First-principles data

Sc3MoCo4 [P4/mmm]
functional: SevenNet-0 (machine-learned potential)
volume: 14.8 Å³/atom

CdCu2S4Si [C2, no. 5]
functional: GGA-PBEsol
volume: 18.7 Å³/atom
lab value: CdCu2S4Si (Pmn21): volume 19.24 Å³/atom (diffraction)

Nb3MoAs6 [Cm]
functional: PET-OMAD-S (machine-learned potential)
volume: 18.1 Å³/atom

anatase TiO2 [I41/amd]
functional: r²SCAN
volume: 11.5 Å³/atom
lab value: volume 12.01 Å³/atom (diffraction)

MnSiAl2 [I4/mmm]
functional: HSE
remark: doubtful
volume: 14.9 Å³/atom

AsSb2SeY4 [Cmmm, no. 65]
functional: r²SCAN
volume: 27.3 Å³/atom

HgTe [P42/mnm]
functional: HSE
volume: 37.5 Å³/atom
lab value: HgTe (F-43m): volume 34.01 Å³/atom (diffraction)

CaCu2O3 [Pmmn], -3% uniaxial strain along [100]
functional: GGA-PBEsol
volume: 12.0 Å³/atom

AgBr2ClCs [I4/mmm, no. 139]
functional: MACE-MPA-0 (machine-learned potential)
volume: 33.8 Å³/atom

Au2ScZn [Fm-3m, no. 225]
functional: HSE
volume: 17.6 Å³/atom

Cd3Sn2Se2Te3 [C2/m], +0.75% biaxial strain in the (001) plane
functional: HSE
volume: 28.2 Å³/atom

CPb2Si11 [Imm2, no. 44]
functional: GGA-PBEsol
volume: 20.5 Å³/atom

Au4CuSn4 [I-42m, no. 121]
functional: GGA-PBEsol
volume: 21.5 Å³/atom

SbSc2Te [Pmmn, no. 59]
functional: HSEsol
volume: 25.0 Å³/atom

As4GeHg2Si [C2, no. 5]
functional: GGA-PBEsol
volume: 24.6 Å³/atom

Ag2VPO6 [C2/m], +2% biaxial strain in the (100) plane
functional: HSE
volume: 13.0 Å³/atom
lab value: unstrained Ag2VPO6 (C2/m): volume 12.33 Å³/atom (diffraction)